Simulation summary

crystal; symmetry; system; theory; remark; result; experiment
InAl2SbAs2; P3m1, trigonal; -; PET-OMAD-S (machine-learned potential); -; B0 56 GPa; -
Mg2CaBN3; P63/mmc, hexagonal; -1.5% (0001) biaxial strain, out-of-plane dimension fixed; DFT-HSE06; -; calculated E_gap 0.84 eV; -
BeCd2ZnSe4; R3m, rhombohedral; -; DFT-r2SCAN; -; "mass density 5.263 g/cm³; mean distance to the closest neighbouring atom 2.439 angstrom; a 4.063 angstrom; unit-cell edge length c 40.73 angstrom; avg. NN distance at the Be site (4 neighbors) 2.375 angstrom"; -
LuRu2Ga2B; P4/mmm, tetragonal; -; DFT-PBEsol; -; room-temperature resistivity 30.7 uOhm cm; -
Cd2MnSe3; P63mc, hexagonal; -; DFT-PBEsol; not the ground state; ΔEf -0.44 eV/atom; -
Rh2PtNiAl4; R-3m, rhombohedral; -; DFT-PBEsol; -; density of states N(E) averaged over approximately EF ± 0.2 eV 0.580 states/eV per atom; -
ThNBr; P4/nmm, tetragonal; -1.5% (001) biaxial strain, out-of-plane dimension fixed; PET-OMat-S (machine-learned potential); doubtful: it relaxed to a cell whose proportions differ from the given one's by over 8%; lowest ω_opt(Γ) (< 0 if imaginary) 65.96 1/cm; -
1T-PdSe2; P-3m1, trigonal; uniaxially strained by -2% along [0001]; rev-vdW-DF2; -; mean atomic volume 20.3 Å³/atom; unstrained PdSe2 (Pbca): volume = 21.20 Å³/atom (diffraction)
Hf2TiRu3Al6; Imm2, orthorhombic; -; DFT-PBEsol; -; mean interatomic distance between hafnium and its 8 nearest neighbouring atoms 2.736 angstrom; -
CaGa2SiP4; I-42m, tetragonal; -; DFT-r2SCAN; -; "hole eff. mass (directional harmonic avg.) 0.514 m_0; maximum zone-centre phonon frequency ω_max of the modelled cell 483.1 1/cm"; -
TaV2S6; R-3; -; rVV10; -; mean atomic volume 18.8 Å³/atom; -
MgZn4S2Se3; R3m, rhombohedral; -; r2SCAN+rVV10; -; mean atomic volume 21.8 Å³/atom; -
C11b Ti2Pd; -; -3% (100) biaxial strain; PET-OMat-S (machine-learned potential); -; lowest ω_opt(Γ) (< 0 if imaginary) 156.2 1/cm; -
BaSrAu2; P4/mmm; -; PET-OMat-S (machine-learned potential); -; B0 33 GPa; -
Be3ZnS3Se; R3m, rhombohedral; -; DFT (LDA); -; hole eff. mass (directional harmonic avg.) 0.420 m_0; -
Sc3AlSi2; Immm, orthorhombic; shear strain of +3.38% between the [100] and [010] directions; SevenNet-0 (machine-learned potential); without LO-TO splitting; top zone-centre optical mode 333 1/cm; -
Ni3In; Pm-3m, cubic; uniaxially strained by +2% along [110]; DFT-HSE06; -; total magnetic moment per atom 0.36 Bohr magnetons per atom; -
Ca4Zn4S5Se3; P3m1, trigonal; -; DFT (LDA); -; hole eff. mass (directional harmonic avg.) 0.488 m_0; -
Sn3C2Ge; Cm, monoclinic; -; DFT-r2SCAN; -; "a 6.612 angstrom; lattice parameter b 11.47 angstrom; unit-cell edge length c 3.794 angstrom; mass density 6.383 g/cm³; mean distance to the closest neighbouring atom 2.267 angstrom; mean interatomic distance between tin and its 2 nearest neighbouring atoms 2.230 angstrom"; -
TaNb4CN4; P3m1; -; LDA+SOC; -; density of states N(E) averaged over approximately EF ± 0.2 eV 0.316 states/eV per atom; -
Zr3NbO8; P-43m, cubic; -; DFT (LDA); -; density of states N(E) averaged over approximately EF ± 0.4 eV 0.437 states/eV per atom; -
L21 Co2MnGa; -; ε = +4.5% along [111], all other strain components zero; DFT-r2SCAN; -; total magnetic moment per atom 1.18 Bohr magnetons per atom; unstrained Co2MnGa (L21, Fm-3m): saturation moment per atom = 1.01 μB (spontaneous magnetisation at 4.2 or 5 K)
Ga4AlSb5; I-4m2; -; DFT-r2SCAN; -; "lowest ω_opt(Γ) (< 0 if imaginary) 47.28 1/cm; lattice thermal conductivity (κxx + κyy + κzz)/3 at 300 K 31.21 W/m-K; basal-plane (⊥ c) lattice thermal conductivity at T = 300 K 35.10 W/m-K; κl,avg (300 K, no isotope scattering) 31.84 W/m-K"; -
Zn3Si; Pmm2, orthorhombic; -; DFT (LDA); doubtful: it includes the strain energy of another functional's geometry; ΔEf 0.20 eV/atom; -
Pd3PtAg2S6; P-3m1, trigonal; under 8 GPa; DFT-PBEsol; without LO-TO splitting; top zone-centre optical mode 370 1/cm; -
zinc-blende GaN; -; -3% (110) biaxial strain; Stillinger-Weber (force field); -; "strain energy 25.82 meV per atom; mean biaxial stress (tension positive) -12.31 GPa"; -
GaAlTe2Se; Cm, monoclinic; -; MACE-MPA-0 (machine-learned potential); -; maximum zone-centre phonon frequency ω_max of the modelled cell 323.2 1/cm; -
LuAgSn; P63mc, hexagonal; at the lattice parameters of ScAgSn; DFT-PBEsol; -; "density of states N(E) averaged over approximately EF ± 0.2 eV 0.175 states/eV per atom; direction-averaged ωp 2.578 eV; Drude ħω_p (ab-plane component) 2.890 eV; mean ρ0 × λ over crystal directions 46.49 10⁻¹⁶ Ω m²; in-plane ρ0 × λ (⊥ c) 38.01 10⁻¹⁶ Ω m²; ρλ along the c-axis 83.98 10⁻¹⁶ Ω m²"; -
TaNbW2C2; Pm, monoclinic; -; SevenNet-0 (machine-learned potential); -; lowest ω_opt(Γ) (< 0 if imaginary) 102.9 1/cm; -
beta-SrBr2; Fm-3m; -; DFT-PBEsol; -; "lattice thermal conductivity (κxx + κyy + κzz)/3 at 300 K 1.589 W/m-K; κl,avg (300 K, no isotope scattering) 1.592 W/m-K"; -
BaSrCa2O4; Cmmm; -; DFT-HSE06; -; mean interatomic distance between calcium and its 6 nearest neighbouring atoms 2.556 angstrom; -
SrCaRu2P2; Imma, orthorhombic; -; optB88-vdW; -; density of states N(E) averaged over approximately EF ± 0.4 eV 0.570 states/eV per atom; -